Formula, Symmetry, Theory, Average volume per atom [Å³/atom], lab value
omega-Ti, -, PET-OMat-S (machine-learned potential), 17.1, Ti (P63/mmc): volume = 17.64 Å³/atom (diffraction)
GaAl5Sb3As3, Pm, DFT (PBEsol), 25.9, -
SnPb2CGe2, "I-4m2, #119", DFT (PBEsol), 26.0, -
GdY, "P-6m2, #187", PET-OMat-S (machine-learned potential), 33.0, -
In2GaP3, "Cmc21, #36", DFT (PBEsol), 23.6, -
VSbO5, "Pm, #6", MACE-MPA-0 (machine-learned potential), 13.1, -
MnP-type PdSi, Pnma, PET-OMat-S (machine-learned potential), 15.1, volume = 14.65 Å³/atom (diffraction)
Bi4Se5S, Pm, vdW-DF-C09, 28.4, -
ZnSiO3, "C2/m, #12", DFT (PBEsol), 9.5, ZnSiO3 (C2/c): volume = 11.05 Å³/atom (diffraction)
Zr3O, P6322, r2SCAN meta-GGA, 18.0, Zr3O (R-3c): volume = 17.83 Å³/atom (diffraction)
Cu3NiAl4, "Im-3m, #229", EAM (force field), 13.8, -
Sb2AsPF, "C2/m, #12", revPBE+D3(BJ), 20.9, -
TiGeO4, "Cmmm, #65", DFT-LDA, 9.7, -
Al3GaSbAs3, R3m, DFT (PBE), 25.2, -
zinc-blende GaSb, F-43m, DFT (PBEsol), 28.6, -
Cu3Au-type Ag3Au, -, DFT (PBE), 18.0, -